Computed values

Calculations on the neutral yttrium vacancy in rhombohedral LiYS$_2$ [R-3m] with r2SCAN+rVV10 yield a vacancy-induced change in total magnetic moment of 1 μB.
With r2SCAN+rVV10, we obtain for hexagonal Zr$_6$CoAs$_2$ [P-62m] a density ρ of 7.27 g/cm3, a ΔE vs. competing phases of 9 meV per atom, a crystal binding energy relative to isolated atoms of 6.02 eV/atom and an electronic DOS g(E$_F$) of 0.77 per eV per atom.
Calculations on monoclinic ScNi$_3$As$_2$ [C2/m] with DFT-r2SCAN yield an average volume per atom of 13.9 A^3/atom.
Calculations on the (010) surface of orthorhombic ordered YSe$_{0.75}$S$_{0.25}$ [Cmmm] with DFT-r2SCAN yield a specific surface energy of 0.59 J/m^2.
Calculations on cubic Sc$_3$TaO$_6$ [Ia-3] with DFT-r2SCAN yield a heat of formation of -3.39 eV/atom.
With DFT-r2SCAN, we obtain for the (112) surface of tetragonal ZrMo$_2$Al$_4$ [I4/mmm] a specific surface energy of 2.13 J/m^2.
Calculations on tetragonal Ag$_2$MgGeSe$_4$ [I-4] with DFT-HSE06 yield a computed minimum direct band gap of 1.60 eV, a computed band gap including spin-orbit coupling of 1.54 eV, a density ρ of 5.01 g/cm3 and a ΔE vs. competing phases of -5 meV per atom.
With DFT-r2SCAN, we obtain for the (121) surface of orthorhombic Sc$_3$Cu$_4$Si$_4$ [Immm] a specific surface energy of 1.53 J/m^2.
Calculations on stannite-type Cu$_2$HgSnS$_4$ with DFT-HSE06 yield a computed band gap of 0.71 eV. In the lab, Cu2HgSnS4 (I-42m) shows a band gap of 0.9 eV (powder, diffuse reflectance).
Calculations on AuScO2 [P63/mmc] with DFT-r2SCAN yield a static dielectric constant κ of 13.6.
With DFT-r2SCAN, we obtain for trigonal Ca$_3$Pt$_2$Zn$_2$P$_4$ [P-3m1] a shear modulus G of 44 GPa and a modulus of elasticity of 113 GPa.
With DFT-r2SCAN, we obtain for tetragonal Ba$_4$LaO$_5$ [I4] a computed band gap of 0.00 eV.
Calculations on Sc4SbTe3 [R-3m] with r2SCAN+rVV10 yield an area-averaged γ of the equilibrium crystal shape (ECS) of 0.62 J/m^2, a particle flatness (Wulff model) of 1.011, a degree of elongation of the equilibrium particle shape of 1, a sphericity Ψ of the equilibrium particle shape of 0.82 and an E$_{form}$ (5 nm NP) of -1.126 eV/atom.
With DFT-r2SCAN, we obtain for triclinic NaCdGeAs$_2$ [P-1] an ion-clamped dielectric constant (r²SCAN) of 10.10.
Calculations on trigonal Fe$_{10}$Al$_6$B [P-31m] with DFT-r2SCAN yield a heat of formation of -0.12 eV/atom.
With r2SCAN, against HSE06's band edges, we obtain for silicon on the vanadium site in tetragonal LaVO$_4$ a distance of the deepest charge transition level from the closer band edge of 1.57 eV, an acceptor transition level relative to the valence band maximum of 1.57 eV, a classical energy barrier to non-radiative capture at the defect of 0.67 eV and an acceptor-related emission peak energy of 1.80 eV.